Computed values

Task: estimate the MACE-MPA-0 (machine-learned potential) result for germanium(II) sulfide (GeS) (R3m).
Answer: lowest zone-centre optic mode frequency (negative when imaginary) 132.2 1/cm

When MgGeN2 (Pna21) is measured, the band gap is 4.28 eV (film, optical transmittance).
Q: What does PBE give for wurtzite-derived magnesium germanium nitride (+1.5% biaxial strain in the (001) plane)?
A: The computed E_gap is 2.6 eV.

Task: estimate the PBEsol result for ordered Cd₀.₅Zn₀.₅Se (P4̄m2).
Answer: hole effective mass (harmonic mean over directions) 0.171 m_e

Q: What does SevenNet-l3i5+D3(BJ) (machine-learned potential) give for ordered In₀.₂₅Al₀.₇₅As (Amm2) (-1.5% biaxial strain in the (010) plane)?
A: The atomic volume is 24 Å³/atom.

Task: estimate the r2SCAN result for WRuO4 (Cmmm) (+2.4% biaxial strain in the (001) plane).
Answer: density of states within about 0.2 eV of the Fermi energy 0.398 states/eV per atom

Q: What does HSE06@PBE give for lead(II) zirconate (PbZrO₃) (Amm2) (-0.8% biaxial strain in the (001) plane)?
A: The computed smallest valence-to-conduction band gap at the same k-point is 3.969 eV.

Q: What does PBEsol give for dihafnium nitride (Hf₂N) (P4₂/mnm) (-1.2% biaxial strain in the (110) plane)?
A: The lattice parameter a is 5.276 Å, the c-axis lattice parameter is 3.182 Å, the mass per unit volume is 13.91 g/cm³, the ⟨dNN⟩ is 2.197 Å, the shortest N–X distance (X in the first shell) is 2.184 Å and the distance from N to its farthest first-shell neighbor is 2.221 Å.

Measurements on CoAl3 (phase not stated) find a formation enthalpy of -36.4 kcal/mol (298 K).
Q: What does PET-OMat-S (machine-learned potential) give for CoAl3 (P4/mmm)?
A: The formation enthalpy is -0.3 eV per atom.

Q: What does PBE give for TaMn2 (P63/mmc)?
A: The total magnetic moment per atom is 0.3 μ_B/atom.

Q: What does rVV10 give for Sc₂Ge₂Se₅ (P3̄m1)?
A: The lowest zone-centre optic mode frequency (negative when imaginary) is -29.00 1/cm.

Task: estimate the PET-OMAD-S (machine-learned potential) result for ordered Ga₀.₇₅Al₀.₂₅As (Pmm2) (+3% uniaxial strain along [100]).
Answer: atomic volume 23 Å³/atom

Q: What does revTPSS give for ordered InP₀.₅As₀.₅ (P4̄m2) (remark: doubtful: the gap is so narrow that the bands may be inverted)?
A: The average electron effective mass is 0.02 m_e.

Q: What does PBEsol+D3 give for a free-standing 2D crystal of gallium monotelluride (GaTe) (+4% uniaxial strain in its plane, at right angles to a shortest lattice vector, other dimensions held)?
A: The computed E_gap is 1.6 eV.

Q: What does PBEsol give for TaNbCN (Pmm2) (+2.4% biaxial strain in the (010) plane, other dimensions held)?
A: The ⟨dNN⟩ is 2.255 Å, the shortest N–X distance (X in the first shell) is 2.258 Å and the distance from N to its farthest first-shell neighbor is 2.325 Å.

Q: What does r2SCAN give for CuNi (P6̄m2) (at 5 GPa) (remark: doubtful)?
A: The total magnetic moment per atom is 0.2 μ_B/atom.

Q: What does PBEsol give for In₂AlAsSb₂ (P3m1) (at 2 GPa)?
A: The atomic volume is 30 Å³/atom.

Task: estimate the PBE result for In₂GaAl₃N₆ (Cm) (-1.5% biaxial strain in the (001) plane).
Answer: average electron effective mass 0.19 m_e

Task: estimate the r2SCAN result for Ta₂Nb₂CN₃ (P4/mmm) (at 8 GPa).
Answer: density of states within about 0.2 eV of the Fermi energy 0.441 states/eV per atom

Q: What does r²SCAN+D3(BJ)-ATM give for BaCaTi₂O₆ (P4/mmm) (+3.6% shear strain between [110] and [001])?
A: The computed smallest valence-to-conduction band gap at the same k-point is 2.467 eV.

Task: estimate the PET-OMAD-S (machine-learned potential) result for CuAu-ordered GaAlAs2 (P-4m2) (-0.5% biaxial strain in the (001) plane).
Answer: strain energy 0.350 meV atom⁻¹ and ⟨σ∥⟩ (tension positive) -0.493 GPa

Task: estimate the PET-OMAD-S (machine-learned potential) result for Sn₂Ge₃SiN₈ (Cm).
Answer: modulus of rigidity (Hill average) 142.0 GPa and Young's modulus (Voigt–Reuss–Hill average) 347.8 GPa

Task: estimate the PBE result for ordered Sn₀.₅Ge₀.₅O₂ (Cmmm) (+2% uniaxial strain along [001]).
Answer: atomic volume 11 Å³/atom

Task: estimate the PBE result for CoNiSi4 (R-3m).
Answer: atomic volume 13 Å³/atom

Task: estimate the LDA result for NaAu3S2 (Fd-3m).
Answer: lowest zone-centre optic mode frequency (negative when imaginary) -37.38 1/cm